DFT results

Mg2Hf2Ti (space group I4/mmm, no. 139) by DFT-PBEsol → density of states within about 0.2 eV of the Fermi level 0.700 states/eV per atom
La4Ru4AlGa (space group C2, no. 5) by DFT (LDA) → density of states within about 0.2 eV of the Fermi level 0.522 states/eV per atom
In2S2Te (space group Immm, no. 71) by DFT (LDA) → density of states within about 0.2 eV of the Fermi level 0.320 states/eV per atom
Y2Ga2Se (space group R-3m, no. 166), -1.5% biaxial strain in the (0001) plane by DFT-r2SCAN → density of states within about 0.2 eV of the Fermi level 0.208 states/eV per atom, energy relative to the unstrained cell 6.130 meV/atom, mean in-plane stress, positive in tension -2.911 GPa
W2MoCo3 (space group Pmm2, no. 25) by DFT-r2SCAN → density of states within about 0.2 eV of the Fermi level 1.081 states/eV per atom
Zr4PSe5 (space group C2/m, no. 12), +2.4% biaxial strain in the (001) plane by DFT-HSE06 → density of states within about 0.2 eV of the Fermi level 0.261 states/eV per atom, energy relative to the unstrained cell 12.90 meV/atom, mean in-plane stress, positive in tension 3.571 GPa
In2B2NAs3 (space group Amm2, no. 38), at 3 GPa by DFT-r2SCAN (remark: doubtful) → density of states within about 0.2 eV of the Fermi level 0.424 states/eV per atom
IrNi6Ag (space group P4/mmm, no. 123) by DFT-PBEsol → density of states within about 0.2 eV of the Fermi level 1.659 states/eV per atom, spin polarisation near the Fermi level -22.57 %, largest spin moment on one atom 0.448 μB
Cu3Sn (space group I4/mmm, no. 139) by DFT-r2SCAN → density of states within about 0.2 eV of the Fermi level 0.228 states/eV per atom, mean Fermi velocity 10.09 10⁵ m/s
Mn6FeGaO2 (space group Fm-3m, no. 225) by DFT-r2SCAN → density of states within about 0.2 eV of the Fermi level 0.445 states/eV per atom, spin polarisation near the Fermi level -43.55 %, largest spin moment on one atom 3.568 μB
lead iron tantalate (space group P4/mmm, no. 123) by rMS-RPBEl (remark: not the ground state) → density of states within about 0.2 eV of the Fermi level 0.134 states/eV per atom, spin polarisation near the Fermi level -64.04 %, largest spin moment on one atom 3.984 μB [measured: Pb2FeTaO6 (alloy, R3m): ordered moment = 3.08 μB (for Fe, 10 K, neutron powder diffraction)]
ε-Ag3Sn, +1.5% shear strain between [010] and [001] by DFT-r2SCAN → density of states within about 0.2 eV of the Fermi level 0.271 states/eV per atom, energy relative to the unstrained cell 0.362 meV/atom, shear stress 0.397 GPa